First-principles data

DFT-PBE run on perovskite CsCdF3, -1.6% biaxial strain in the (001) plane finished: strain energy Es = 4.045 meV per atom, mean in-plane stress σ∥ (positive = tensile) = -1.823 GPa
LAK run on NiPtGeSi [Pmn2_1], on the lattice of IrPtGeSi finished: calculated Eg = 0.00 eV
DFT-PBE run on Si2Bi2O [I4/mmm], on the lattice of Si2Sb2O finished: nearest-neighbor distance averaged over all atoms = 2.074 Å, average of the 4 shortest interatomic distances from the Bi site = 2.742 Å
GW (G0W0@PBE) run on cubic PbTiO3 [Pm-3m], started as Pm-3m finished: calculated Eg = 2.83 eV
CHGNet 0.3.0+D3(BJ) (machine-learned potential) run on Ta2O5 [P2_1/m], on the lattice of V2O5 (remark: doubtful: it relaxed to a cell whose proportions differ from the given one's by over 8%; without LO-TO splitting) finished: maximum zone-center phonon frequency (no LO-TO splitting) = 957 cm-1
revTPSS run on ordered Hf0.5Ti0.5C [P4/mmm] (remark: doubtful: it includes the strain energy of another functional's geometry) finished: heat of formation = -1.01 eV atom⁻¹
PET-OMAD-S+D3(BJ) (machine-learned potential) run on ZrSiTe [P4/nmm] finished: average volume per atom = 19.5 Å^3/atom [expt.: volume 21.66 Å³/atom (295 K, diffraction)]
MACE-MPA-0 (machine-learned potential) run on ZnGePAs [P3m1] finished: C44 = 21.77 GPa
rVV10 run on ZrSeTe [P6_3mc], on the lattice of MoSeTe finished: nearest-neighbor distance averaged over all atoms = 2.744 Å, average of the 6 shortest interatomic distances from the Zr site = 2.795 Å
DFT-PBE run on norsethite BaMgC2O6 [R-3m], +1.5% biaxial strain in the (10-10) plane finished: electron band mass = 0.96 mₑ
SevenNet-0 (machine-learned potential) run on ZrSn2SiO8 [P3m1] finished: heat of formation = -2.10 eV atom⁻¹
DFT-PBEsol run on FePtNi6 [Fm-3m], -4.5% uniaxial strain along [111] finished: a = 7.057 Å, ρ_calc = 11.42 g/cm^3, nearest-neighbor distance averaged over all atoms = 2.447 Å, shortest Ni–X distance (X in the first shell) = 2.447 Å, first-shell Ni bond distance (max.) = 2.543 Å, average lateral strain = 1.295 %